With PBEsol, we obtain for NbTa₂ZrN₄ (P-6m2) a DOS near EF (about ±0.4 eV) of 0.246 states/eV per atom.
Calculations on Ti₆NO (R-3) with optPBE-vdW yield a DOS near EF (about ±0.4 eV) of 0.778 states/eV per atom.
With r2SCAN+SOC, we obtain for the neutral point defect Vac(C) (site 2 of 3) in NbTa₅C₆ (P-3m1) (48-atom cell) a DOS near EF (about ±0.4 eV) of 0.320 states/eV per atom.
Calculations on the neutral point defect Vac(O) in LaLuO₂ (R-3m) (28-atom cell) with HSE06 yield a DOS near EF (about ±0.4 eV) of 0.172 states/eV per atom.
With TASK, we obtain for V3Ni (Pm-3n) a DOS near EF (about ±0.4 eV) of 1.208 states/eV per atom.
With r2SCAN-L, we obtain for the point defect W(Ti) in HfGa2-type Al₂Ti (1 in 8) a DOS near EF (about ±0.4 eV) of 0.489 states/eV per atom.
Calculations on the point defect Zn(Au) in In₂Au₂Pd₃ (R-3m) (1 in 8) with r2SCAN+rVV10 yield a DOS near EF (about ±0.4 eV) of 0.328 states/eV per atom.
With PBEsol, we obtain for ordered SrNiSn₀.₅Si₁.₅ (Cm) a DOS near EF (about ±0.4 eV) of 0.449 states/eV per atom.
With r2SCAN+SOC, we obtain for Al₃Cu₄Ag (P3m1) a DOS near EF (about ±0.4 eV) of 0.275 states/eV per atom.
Calculations on the point defect La(Ti) in MoSi2-type PdTi₂ (1 in 18) with MS-PBEl yield a DOS near EF (about ±0.4 eV) of 0.774 states/eV per atom.
Calculations on the point defect Zn(Ag) in Al₃Ag₂Ca₂ (C2/m) (1 in 12) with PBEsol yield a DOS near EF (about ±0.4 eV) of 0.483 states/eV per atom.
With r2SCAN, we obtain for the point defect Y(Sc) (next to 2 Cu and 10 Si) in CuSc₂Si₃ (Fmmm) (1 in 12) a DOS near EF (about ±0.4 eV) of 0.326 states/eV per atom.
Calculations on UBaTe₄ (C2/m) with PBEsol+SOC yield a DOS near EF (about ±0.4 eV) of 1.019 states/eV per atom, a highest spin magnetic moment among all atomic sites of 1.737 μ_B and a largest single-atom μ_orb (magnitude) of 2.822 μ_B.
Calculations on Ba2Sr2Ca3 (R-3m) with HSE06 yield a DOS near EF (about ±0.4 eV) of 1.208 states/eV per atom.
Calculations on the neutral point defect Ca(Au) in Au₂Mg₂Ca (P4/mmm) (30-atom cell) with r2SCAN+SOC yield a DOS near EF (about ±0.4 eV) of 0.448 states/eV per atom.
With r2SCAN+SOC, we obtain for Zr₄N (Pm-3m) a DOS near EF (about ±0.4 eV) of 0.805 states/eV per atom.
With r2SCAN, we obtain for the neutral point defect Ru(Al) (11-fold site) in Al₅RuTi (P4/mmm) (28-atom cell) a DOS near EF (about ±0.4 eV) of 0.445 states/eV per atom.
With r2SCAN, we obtain for Ti2Pt9In (P4/mmm) a DOS near EF (about ±0.4 eV) of 0.393 states/eV per atom.
With PBEsol, we obtain for the point defect Sb(Ta) in C15 V₂Ta (1 in 8) a DOS near EF (about ±0.4 eV) of 1.149 states/eV per atom.
With HSE06, we obtain for the point defect Hf(Sc) in Rh₂ZrSc (P4/mmm) (1 in 8) a DOS near EF (about ±0.4 eV) of 0.577 states/eV per atom.
Calculations on As substituting for Ge in YFe2Ge2 (I4/mmm) (25% As) with MS-PBEl yield a DOS near EF (about ±0.4 eV) of 0.602 states/eV per atom, a degree of spin polarisation around EF of -31.57 %, a M_tot per cell of 1.862 μ_B and a highest spin magnetic moment among all atomic sites of 0.498 μ_B.
Calculations on GaZnSc₂ (P4/mmm) with HSE06 yield a DOS near EF (about ±0.4 eV) of 0.464 states/eV per atom.
Calculations on RhRuBa₂Ge₂ (P-4m2) with LDA yield a DOS near EF (about ±0.4 eV) of 0.587 states/eV per atom.
Calculations on the point defect Li(Cu) (site 3 of 3) in Cu₉LaSr₂ (C2/m) (1 in 27) with r2SCAN yield a DOS near EF (about ±0.4 eV) of 0.505 states/eV per atom.
Calculations on Bi₅Pd₆AsSb₂ (P1) (middle pair) with r2SCAN yield a DOS near EF (about ±0.4 eV) of 0.440 states/eV per atom.
With vdW-DF-C09, we obtain for the neutral point defect Vac(Sb) in Sn₃Rh₄Sb (Pm) (32-atom cell) a DOS near EF (about ±0.4 eV) of 0.471 states/eV per atom.
With r2SCAN, we obtain for PtNi (C2/m) a DOS near EF (about ±0.4 eV) of 1.055 states/eV per atom, a degree of spin polarisation around EF of -56.27 % and a highest spin magnetic moment among all atomic sites of 0.939 μ_B. Experiment gives Ni0.5Pt0.5 (alloy, Fm-3m) an ordered moment of 0.28 μB (for Ni, magnetic diffuse neutron scattering).
With r2SCAN+rVV10, we obtain for Ni substituting for Pt in TaPt (P4/nmm) (1 in 16) a DOS near EF (about ±0.4 eV) of 0.456 states/eV per atom.
With revTPSS, we obtain for the neutral point defect Vac(Ti) in Nb₃Ti₂CN₄ (P-6m2) (40-atom cell) a DOS near EF (about ±0.4 eV) of 0.360 states/eV per atom.
Calculations on the neutral point defect Ru(Ir) in IrRuO₄ (Cmmm) (24-atom cell) with r2SCAN yield a DOS near EF (about ±0.4 eV) of 0.471 states/eV per atom.
With MS0, we obtain for a neutral B vacancy (site 2 of 3) in CrB2 (P63/mmc) (48-atom cell) a DOS near EF (about ±0.4 eV) of 0.377 states/eV per atom.
Calculations on the neutral point defect Vac(Mo) (next to 12 Fe, 1 Mo and 3 Ru) in Fe₈RuMo₃ (P3m1) (36-atom cell) with r2SCAN yield a DOS near EF (about ±0.4 eV) of 0.838 states/eV per atom, a degree of spin polarisation around EF of -11.63 %, a M_tot per cell of 65.01 μ_B and a highest spin magnetic moment among all atomic sites of 2.813 μ_B.